Calculated properties

| Compound | Symmetry | Case | Theory | Remark | Result | experiment |
|---|---|---|---|---|---|---|
| cadmium indium selenide (CdIn$_{2}$Se$_{4}$) | I$\bar{4}$2m, tetragonal | +1.2% biaxial strain in the (001) plane | MACE-MPA-0 (machine-learned potential) | - | strain energy 1.076 meV per atom; average in-plane stress (tensile positive) 0.467 GPa | - |
| rock salt gallium(II) telluride | - | - | DFT-LDA | - | DOS within ~0.2 eV of E$_{F}$ 0.372 states/eV per atom | - |
| ZnCd$_{3}$Se$_{4}$ | P3m1, trigonal | - | PET-OMAD-S (machine-learned potential) | - | atomic volume 26.7 Å^3/atom | - |
| Cu$_{3}$S$_{2}$ | P4mm, tetragonal | - | DFT (PBEsol) | - | atomic volume 14.6 Å^3/atom | - |
| hexagonal-diamond germanium | - | +0.75% biaxial strain in the (0001) plane | Tersoff (force field) | - | atomic volume 22.9 Å^3/atom | unstrained Ge (Fd-3m): volume = 22.63 Å³/atom (diffraction) |
| Sn$_{3}$SrBa$_{2}$O$_{9}$ | P4/mmm, tetragonal | - | DFT (PBE) | - | formation energy -2.11 eV atom⁻¹ | - |
| cadmium orthosilicate (Cd$_{2}$SiO$_{4}$) | I4/mmm, tetragonal | on the lattice of Ca2SiO4 | HSE06@PBE | - | calculated E$_{g}$ 2.22 eV | - |
| Nb$_{3}$TaP$_{4}$ | C2, monoclinic | -1.5% uniaxial strain along [100], other dimensions held | DFT (PBEsol) | - | strain energy 5.461 meV per atom; tension-positive uniaxial stress -7.369 GPa | - |
| HgZn$_{3}$SeTe$_{3}$ | R3m, rhombohedral | - | Stillinger-Weber (force field) | without LO-TO splitting | highest-frequency Γ mode without LO–TO splitting 301 cm^-1 | - |
| ZrMo2NbN4 | Cmmm | - | DFT (PBEsol) | - | DOS within ~0.2 eV of E$_{F}$ 0.592 states/eV per atom | - |
| Pt$_{2}$SnTe$_{6}$ | P$\bar{3}$m1, trigonal | -2.4% uniaxial strain along [0001] | PBE+D3(BJ) | - | atomic volume 25.7 Å^3/atom | - |
| Hg$_{5}$Se$_{4}$Te | I$\bar{4}$m2, tetragonal | +2% uniaxial strain along [001] | DFT (PBEsol) | - | strain energy 0.816 meV per atom; tension-positive uniaxial stress 0.452 GPa | - |
| PdCo$_{2}$Fe | P4mm, tetragonal | - | DFT (PBE) | - | D$_{calc}$ 9.401 g/cm3; average distance from each atom to its closest neighbor 2.503 angstrom; a-axis length 2.636 angstrom; unit cell dimension c 7.120 angstrom; ⟨d$_{NN}$⟩ (Fe site, 13-fold coordination) 2.667 angstrom | - |
| B$_{4}$N$_{3}$P | Cm, monoclinic | -0.75% biaxial strain in the (001) plane | DFT (PBEsol) | - | maximum distance from P to its first-shell neighbors 1.852 angstrom; lattice strain Δd/d$_{0}$ of the (001) planes 0.380 % | - |
| GeSi$_{3}$C$_{4}$ | P3m1, trigonal | -1% biaxial strain in the (0001) plane | DFT (PBEsol) | - | atomic volume 10.5 Å^3/atom | - |
| Mo$_{2}$S$_{2}$SeTe | P3m1, trigonal | +1% biaxial strain in the (0001) plane | PBE+rVV10L | - | calculated E$_{g}$ 0.32 eV | - |
| B$_{2}$AsSb | P3m1, trigonal | - | DFT (PBEsol) | - | elastic stiffness coefficient c$_{33}$ 317.1 GPa; elastic stiffness coefficient c$_{44}$ 83.65 GPa; Poisson's ratio (Voigt–Reuss–Hill average) 0.167; Vickers hardness predicted by an empirical model 15.47 GPa; longitudinal acoustic velocity (polycrystalline average) 6.672 km s⁻¹; polycrystalline transverse sound velocity 4.220 km s⁻¹ | - |
| AgSe | F-43m | - | DFT (PBE) | - | a-axis length 5.965 angstrom; D$_{calc}$ 5.846 g/cm3; average distance from each atom to its closest neighbor 2.583 angstrom | - |
| Mo$_{2}$W$_{2}$STe$_{7}$ | - | free-standing 2D crystal, +2.25% biaxial strain in its plane | PBE+D3(BJ) | - | DOS within ~0.2 eV of E$_{F}$ 0.297 states/eV per atom; strain energy 11.06 meV per atom; mean in-plane stress (σ$_{xx}$ + σ$_{yy}$)/2 (negative in compression) 4.498 N/m | - |
| Nb3Al5 | Pmmm | +1.5% biaxial strain in the (001) plane | PET-OMat-S (machine-learned potential) | - | strain energy 4.381 meV per atom; average in-plane stress (tensile positive) 2.660 GPa | - |
| Pb$_{3}$C$_{2}$Ge | Cm, monoclinic | - | r2SCAN+rVV10 | doubtful: it includes the strain energy of another functional's geometry | formation energy 1.17 eV atom⁻¹ | - |
| AlInSc$_{2}$N$_{4}$ | P2/m, monoclinic | -1% biaxial strain in the (010) plane | DFT (PBE) | - | a-axis length 5.349 angstrom; cell parameter along the b axis 3.205 angstrom; unit cell dimension c 5.465 angstrom; D$_{calc}$ 5.412 g/cm3; average distance from each atom to its closest neighbor 2.173 angstrom; shortest bond length from N to its first coordination sphere 2.116 angstrom | - |
| spinel magnesium orthosilicate | - | -3% biaxial strain in the (001) plane | DFT (PBEsol) | - | strain energy 21.33 meV per atom; average in-plane stress (tensile positive) -12.41 GPa | - |
| tetragonal rutile stannic oxide | - | -0.8% biaxial strain in the (001) plane | DFT (PBEsol) | without LO-TO splitting | highest-frequency Γ mode without LO–TO splitting 747 cm^-1 | unstrained SnO2 (rutile (cassiterite), P42/mnm): highest zone-centre phonon = 773 cm⁻¹ (Raman) |
| SnTi$_{2}$Ba$_{3}$O$_{9}$ | Cmmm, orthorhombic | -1% biaxial strain in the (001) plane | rigid-ion Morse (force field) | - | atomic volume 13.1 Å^3/atom | - |
| SiSn | Pm$\bar{3}$m, cubic | - | SCAN | doubtful: it includes the strain energy of another functional's geometry | formation energy 0.69 eV atom⁻¹ | - |
| HgGeS$_{2}$ | - | free-standing 2D crystal, on the lattice of HgGeSe2 | DFT-LDA | - | calculated E$_{g}$ 0.35 eV | - |
| Hf$_{2}$GeO$_{6}$ | P$\bar{3}$m1, trigonal | on the lattice of Hf2ZrO6 | r2SCAN meta-GGA | - | electron effective mass 0.77 m_0 | - |
| monoclinic sodium azide | - | at 1.5 GPa | rev-vdW-DF2 | - | hole effective mass m$_{h}$* harmonically averaged over directions 2.311 m_0 | - |
| indium (In) | Pm$\bar{3}$m, cubic | - | PET-MAD-S 1.6 (machine-learned potential) | - | elastic stiffness coefficient c$_{11}$ 84.50 GPa; elastic stiffness coefficient c$_{12}$ 21.06 GPa; elastic stiffness coefficient c$_{44}$ -2.13 GPa | - |
| sibirskite (CaHBO$_{3}$) | - | -2% biaxial strain in the (001) plane | HSE06@PBE | - | calculated E$_{g}$ 6.75 eV | - |
| Lu2Sc2InGa2N7 | Imm2 | - | DFT (PBE) | - | hole effective mass m$_{h}$* harmonically averaged over directions 0.422 m_0 | - |